Simulation summary

Within DFT-PBE, CdS [R-3m] (on the lattice of MnS) is found to have a bulk elastic modulus of 178 GPa. Experiment gives unstrained CdS (P63mc) a bulk modulus of 64.3 GPa.
ScCu2AlO4 [P-3m1] was studied in PBE+U+D3(BJ)-ATM, where its bulk elastic modulus equals 149 GPa.
Within MACE-MPA-0 (machine-learned potential), CdZnSeO [No. 24] is found to have a bulk elastic modulus of 72 GPa.
Within PET-MAD-S 1.6 (machine-learned potential), VSiC2 [P3m1] is found to have a bulk elastic modulus of 213 GPa.
Within MACE-MPA-0 (machine-learned potential), the strontium lead selenide SrPbSe2 [No. 166] is found to have a bulk elastic modulus of 41 GPa.
Within MACE-MPA-0 (machine-learned potential), the titanium germanide TiGe [No. 194] is found to have a bulk elastic modulus of 92 GPa.
ceria (CeO2) [Fm-3m] was studied in r2SCAN+rVV10, where its bulk elastic modulus equals 197 GPa. Measurements on it find a bulk modulus of 204 GPa (fluorite, 300 K).
the strontium hafnium lead oxide Sr2HfPbO6 [No. 225] was studied in MACE-MPA-0 (machine-learned potential), where its bulk elastic modulus equals 144 GPa.
Within DFT-PBEsol, the calcium scandium niobium oxide Ca2ScNbO6 [No. 25] is found to have a bulk elastic modulus of 110 GPa.
intermetallic MnFeCo3Pt3 [No. 47] was studied in PET-OMat-S (machine-learned potential), where its bulk elastic modulus equals 103 GPa.
Cd3ZnS3Se [No. 160] was studied in DFT-PBE, where its bulk elastic modulus equals 55 GPa.
intermetallic Ti3Ag [No. 221] was studied in DFT-PBEsol, where its bulk elastic modulus equals 126 GPa.